silicon disulfide (SiS2), two-dimensional structure; r2SCAN+D3(BJ); electron affinity χ 3.69 eV
Ga4Sb3P (P-43m); DFT-PBEsol; density 5.343 g cm⁻³; mean nearest-neighbour distance 2.502 Å; unit cell dimension a 5.942 Å; mean separation ⟨d⟩ between antimony and its 4 closest neighbors 2.625 Å; mean separation ⟨d⟩ between phosphorus and its 4 closest neighbors 2.427 Å
stishovite (SiO2) (P42/mnm), (001) surface, 5.4 Å film; DFT-PBE; surface energy 0.70 J/m² [measured: SiO2 (amorphous): mean surface energy 0.259 J/m² (296 K, surface in air, HF solution calorimetry)]
AsMn2PS6, two-dimensional structure; PET-OMat-S (machine-learned potential) (remark: doubtful: the cell and its end members may not have kept one structure); mixing energy relative to isostructural MnPS3 and MnAsS3 sheets -6.038 meV/atom
As2Ga6P3Sb (P3m1); DFT-PBE; C33 133.5 GPa; C44 36.51 GPa; νH 0.238; empirically estimated Vickers hardness 6.053 GPa
guanajuatite (bismuth(III) selenide); DFT-PBE; volume per atom 30.3 Å³ per atom [measured: volume 28.11 Å³/atom (diffraction)]
HfWN2 (P-6m2), Zr substituting for Hf, 25% Zr; DFT (LDA); near-Fermi-level density of states (DOS, window half-width ≈ 0.4 eV) 0.189 states/eV per atom
CsK3SeS5 (Cm); PET-OMAD-S+D3(BJ) (machine-learned potential); bulk modulus B 23 GPa
WC-type ZrS (P-6m2), (11-20) surface, 5.2 Å film; PW91 (remark: doubtful: it includes the strain energy of another functional's geometry); surface energy 1.62 J/m²
cubic calcium fluoride, S substituting for F (S(F)), 1 in 16; DFT-PBE; total magnetic moment per cell 1 μB; highest spin moment of any atom 0.820 μB
Co2IrNi, slab cut parallel to the (100) plane, about 10 Å thick ({100} on the underlying tetragonal axes); DFT-PBEsol; near-Fermi-level density of states (DOS, window half-width ≈ 0.2 eV) 1.304 states/eV per atom; electron spin polarization in an energy window around EF -34.92 %; highest spin moment of any atom 2.001 μB
BrCl3O4Y4 (I4mm); DFT-PBE (remark: doubtful: the cell and its end members may not have kept one structure); mixing energy relative to YOCl and YOBr in the P4/nmm structure 2.917 meV/atom
HfMoO8V2 (Cmmm), Ti substituting for vanadium (Ti(V)), 1 in 4; DFT-PBE; near-Fermi-level density of states (DOS, window half-width ≈ 0.4 eV) 0.412 states/eV per atom; electron spin polarization in an energy window around EF 83.48 %; total magnetic moment per cell 7 μB; highest spin moment of any atom 1.451 μB
Ba2YNbO6 (Fm-3m); MACE-MPA-0 (machine-learned potential); heat of formation -3.19 eV atom⁻¹
iron disilicide (FeSi2) (P4/mmm); DFT-r2SCAN; near-Fermi-level density of states (DOS, window half-width ≈ 0.4 eV) 0.312 states/eV per atom
As5Ga3In2 (11-20) surface (R3m), 6.3 Å film; DFT-PBE; mean nearest-neighbour distance 2.517 Å; separation of the film's two opposite outermost atomic planes 4.897 Å; shortest interatomic distance 2.460 Å
MnPtS3Se, two-dimensional structure; DFT (LDA) (remark: doubtful: it includes the strain energy of another functional's geometry); mixing energy relative to isostructural MnPtS4 and MnPtSe4 sheets 2.616 meV/atom
indium monotelluride (InTe) (R3m), two-dimensional structure, 1 layer; r2SCAN+D3(BJ) (remark: doubtful: it includes the strain energy of another functional's geometry); cleavage energy Ecl 0.22 J/m²
O8SiZr3 (P-43m), Ga substituting for Si (Ga(Si)), 1 in 4; DFT-PBEsol; total magnetic moment per cell 0.999 μB; highest spin moment of any atom 0.041 μB
Ni2In-type AlZr2 (11-20) surface, 7.3 Å film; DFT-PBEsol; near-Fermi-level density of states (DOS, window half-width ≈ 0.2 eV) 1.304 states/eV per atom
PbSO3 (P21/m), (010) surface, 5.4 Å film; LAK; electron affinity χ 2.72 eV
C3Ti2V (Immm); DFT-PBEsol; near-Fermi-level density of states (DOS, window half-width ≈ 0.4 eV) 0.318 states/eV per atom; direction-averaged Drude plasma frequency 4.657 eV; product of resistivity and electron mean free path, averaged over directions 11.34 10⁻¹⁶ Ω m²; mixing energy relative to TiC and VC in the Fm-3m structure -4.583 meV/atom
BiSbSeTe2 (R3m), two-dimensional structure, 1 layer; r2SCAN+D3(BJ) (remark: doubtful: differences from other cells or methods may come from unequal k-meshes, smearings or other settings); mh* (harmonic average over directions) 0.302 m₀
Hg3S4Zn (P-43m); Stillinger-Weber (force field); mixing energy relative to ZnS and HgS in the F-43m structure 12.43 meV/atom